Calculated properties

GaAl5N3P3 in P3m1 by PBEsol → shear modulus (Hill average) 57.68 GPa, Young's modulus (Hill average) 148.7 GPa, elastic constant C11 190.4 GPa, elastic constant C12 73.27 GPa, elastic constant C13 75.05 GPa, elastic constant C33 231.4 GPa
HfRuCoAl in F-43m by PET-OMat-S (machine-learned potential) → shear modulus (Hill average) 93.93 GPa, Young's modulus (Hill average) 241.1 GPa, elastic constant C11 318.8 GPa, elastic constant C12 118.8 GPa, elastic constant C44 90.07 GPa, Poisson's ratio (Hill average) 0.283
RuAsP in Pmn21 by PBEsol → shear modulus (Hill average) 129.2 GPa, Young's modulus (Hill average) 314.9 GPa, Poisson's ratio (Hill average) 0.218, longitudinal speed of sound in a polycrystal 6.943 km/s, transverse speed of sound in a polycrystal 4.168 km/s
Cd₃HgS₃Te in Pmm2 by PET-MAD-S 1.6 (machine-learned potential) → shear modulus (Hill average) 16.08 GPa, Young's modulus (Hill average) 43.82 GPa, Poisson's ratio (Hill average) 0.362, longitudinal speed of sound in a polycrystal 3.615 km/s, transverse speed of sound in a polycrystal 1.680 km/s, elastic Debye temperature 186.1 K
RbCdBiF₆ in P312 by PET-MAD-S 1.6 (machine-learned potential) → shear modulus (Hill average) 7.85 GPa, Young's modulus (Hill average) 21.31 GPa, elastic constant C11 50.04 GPa, elastic constant C12 37.00 GPa, elastic constant C13 17.14 GPa, elastic constant C33 20.90 GPa
Cs₂Sr₂BiAs in P4mm by PET-OMAD-S (machine-learned potential) → shear modulus (Hill average) 6.74 GPa, Young's modulus (Hill average) 17.71 GPa, elastic constant C11 30.43 GPa, elastic constant C12 4.75 GPa, elastic constant C13 11.66 GPa, elastic constant C33 26.08 GPa
antifluorite magnesium germanide by PET-OMAD-S (machine-learned potential) → shear modulus (Hill average) 35.31 GPa, Young's modulus (Hill average) 85.25 GPa, elastic constant C11 95.55 GPa, elastic constant C12 25.05 GPa, elastic constant C44 35.34 GPa, Poisson's ratio (Hill average) 0.207 [experiment: shear modulus = 46.8 GPa (Voigt average from measured stiffnesses), C11 = 117.9 GPa (sound velocities), C12 = 23 GPa, C44 = 47 GPa (single crystal, 298 K, adiabatic)]
ZnSiS₃ in R-3 by SevenNet-l3i5 (machine-learned potential) → shear modulus (Hill average) 13.53 GPa, Young's modulus (Hill average) 35.21 GPa, elastic constant C11 141.9 GPa, elastic constant C12 63.51 GPa, elastic constant C13 2.82 GPa, elastic constant C33 11.41 GPa
Ag₈Ga in I4/mmm by GFN1-xTB (tight binding) → shear modulus (Hill average) 17.30 GPa, Young's modulus (Hill average) 49.02 GPa, elastic constant C11 117.5 GPa, elastic constant C12 81.25 GPa, elastic constant C13 93.02 GPa, elastic constant C33 113.5 GPa
MgHf₃C in Pm-3m by PET-MAD-S 1.6 (machine-learned potential) → shear modulus (Hill average) 84.88 GPa, Young's modulus (Hill average) 206.5 GPa, elastic constant C11 247.9 GPa, elastic constant C12 58.05 GPa, elastic constant C44 78.77 GPa, Poisson's ratio (Hill average) 0.216
Sc₂InAlN₄ in R-3m by PET-OMAD-S (machine-learned potential) → shear modulus (Hill average) 116.0 GPa, Young's modulus (Hill average) 292.6 GPa, elastic constant C11 384.6 GPa, elastic constant C12 125.9 GPa, elastic constant C13 102.3 GPa, elastic constant C33 409.4 GPa
In5As3O3 in Pmm2 by PBEsol → shear modulus (Hill average) 15.46 GPa, Young's modulus (Hill average) 41.77 GPa, highest zone-centre vibration of the computed cell 755.3 cm⁻¹, Poisson's ratio (Hill average) 0.351, longitudinal speed of sound in a polycrystal 3.649 km/s, transverse speed of sound in a polycrystal 1.750 km/s
In4NPAs2 in P3m1 by SevenNet-0 (machine-learned potential) → shear modulus (Hill average) 13.74 GPa, Young's modulus (Hill average) 37.85 GPa, elastic constant C11 78.49 GPa, elastic constant C12 47.22 GPa, elastic constant C13 31.83 GPa, elastic constant C33 85.07 GPa
Ta₂V₃Fe in R-3m by PET-OMat-S (machine-learned potential) → shear modulus (Hill average) 82.84 GPa, Young's modulus (Hill average) 218.8 GPa, elastic constant C11 303.9 GPa, elastic constant C12 141.3 GPa, elastic constant C13 156.0 GPa, elastic constant C33 316.1 GPa
cubic indium(III) nitride by PBEsol → shear modulus (Hill average) 52.69 GPa, Young's modulus (Hill average) 139.9 GPa, elastic constant C11 172.4 GPa, elastic constant C12 116.4 GPa, elastic constant C44 80.33 GPa, highest zone-centre vibration of the computed cell 560.5 cm⁻¹
InPdCu₂Sn₈ in I4/mmm by MACE-MPA-0 (machine-learned potential) → shear modulus (Hill average) 7.93 GPa, Young's modulus (Hill average) 22.77 GPa, elastic constant C11 76.50 GPa, elastic constant C12 51.38 GPa, elastic constant C13 47.23 GPa, elastic constant C33 79.51 GPa